Calculated properties

SiSn [R-3m] (-0.5% uniaxial strain along [0001]) was studied in LAK, where its cell volume per atom equals 28 Å^3/atom.

Within HSE, Au7Cu [Fmmm] is found to have a calculated bandgap energy of 0.0 eV.

Within r²SCAN, InSc2La [No. 123] is found to have a formation enthalpy of -0.3 eV per atom.

Within GGA-PBEsol, AgLaMgSi2 [No. 119] is found to have a DOS within ~0.2 eV of E_F of 0.478 states/eV per atom, a modulus of rigidity (Hill average) of 46.29 GPa, an aggregate Young's modulus Y (VRH) of 117.5 GPa, an elastic stiffness c11 of 147.3 GPa, an elastic stiffness c12 of 45.61 GPa and an elastic stiffness c13 of 62.12 GPa.

K2LiSb [F-43m] was studied in optB88-vdW, where its minimum optical phonon frequency ω_min at the Γ point (imaginary modes negative) equals 90.98 cm-1.

Within GGA-PBEsol, CuLaOSe [No. 129] is found to have a calculated bandgap energy of 1.5 eV. Measurements on it find a band gap of 2.8 eV (ZrCuSiAs type).

Within GGA-PBEsol, Ni6ZrHf2Sc3 [No. 12] is found to have a polycrystalline transverse sound velocity of 2.352 km s⁻¹ and a Debye temperature from elastic constants of 316.1 K.

Within MS-PBEl, cubic perovskite FeSrO3 [No. 221] is found to have a magnetization M of 0.7 Bohr magnetons per atom. When FeSrO3 (Pm-3m) is measured, the saturation moment per atom is 0.7 μB (in a saturating field, 4 K, pulsed-field magnetization along [111]).

Sc4As3Te [No. 65] was studied in HSE, where its DOS within ~0.4 eV of E_F equals 0.244 states/eV per atom, its modulus of rigidity (Hill average) equals 58.61 GPa, its aggregate Young's modulus Y (VRH) equals 143.8 GPa, its Γ-point frequency of the computational cell's topmost phonon branch equals 285.4 cm-1, its ν_VRH equals 0.227 and its longitudinal sound velocity v_l (polycrystalline) equals 5.681 km s⁻¹.

Within r²SCAN, NiAs-type TiS (remark: without LO-TO splitting) is found to have a maximum zone-center phonon frequency (no LO-TO splitting) of 344 cm-1.

Within SCAN, CaSnTe2 [P4/mmm] is found to have a cell volume per atom of 32 Å^3/atom.

AlScO3 [No. 148] was studied in LDA (remark: doubtful), where its harmonic mean of the directional hole effective masses equals 1.917 m0.

VCo2 [Immm] was studied in PET-OMat-S (machine-learned potential), where its K_0 equals 192 GPa.

Ba3Sr3As2PBr3 [Cm] was studied in GAM (remark: doubtful: it includes the strain energy of another functional's geometry), where its mixing enthalpy with respect to R3m BaSrPBr and R3m BaSrAsBr equals 1.088 meV atom⁻¹.

Within GGA-PBEsol, InNbF6 [Fm-3m] is found to have a static k value of 9.

VAu7 [Fm-3m] (on the lattice of VRh7) was studied in GGA-PBEsol, where its minimum optical phonon frequency ω_min at the Γ point (imaginary modes negative) equals 85.01 cm-1.

HgNa2Cs2As2 [No. 166] was studied in PET-MAD-S 1.6 (machine-learned potential) (remark: without LO-TO splitting), where its maximum zone-center phonon frequency (no LO-TO splitting) equals 240 cm-1.

Within HSE, Zn2Si [No. 166] (remark: without LO-TO splitting) is found to have a maximum zone-center phonon frequency (no LO-TO splitting) of 384 cm-1.

Within GGA-PBEsol, Ti2HfGeO8 [No. 65] is found to have a cell volume per atom of 11 Å^3/atom.

W3Ti2 [No. 166] was studied in r²SCAN, where its DOS within ~0.2 eV of E_F equals 1.066 states/eV per atom.

Hf2W3 [R-3m] was studied in GGA-PBEsol, where its elastic stiffness c33 equals 327.1 GPa, its elastic stiffness c44 equals 76.59 GPa, its ν_VRH equals 0.343, its longitudinal sound velocity v_l (polycrystalline) equals 4.211 km s⁻¹, its polycrystalline transverse sound velocity equals 2.058 km s⁻¹ and its Debye temperature from elastic constants equals 266.2 K.

Within PET-OMAD-S (machine-learned potential), Hg2SeTe [No. 156] (uniaxial strain ε = +1.5% along [1-100]) is found to have an E_strained − E_unstrained of 0.780 meV atom⁻¹ and an axial stress under uniaxial loading (tensile positive) of 0.525 GPa.

Within r²SCAN, InAgAu2 [No. 119] is found to have an in-plane ρλ product of 10.13 10⁻¹⁶ Ω m² and a ρ_0 × λ (∥ c) of 12.61 10⁻¹⁶ Ω m².

In4PSb3 [No. 156] was studied in HSE, where its calculated bandgap energy equals 0.0 eV.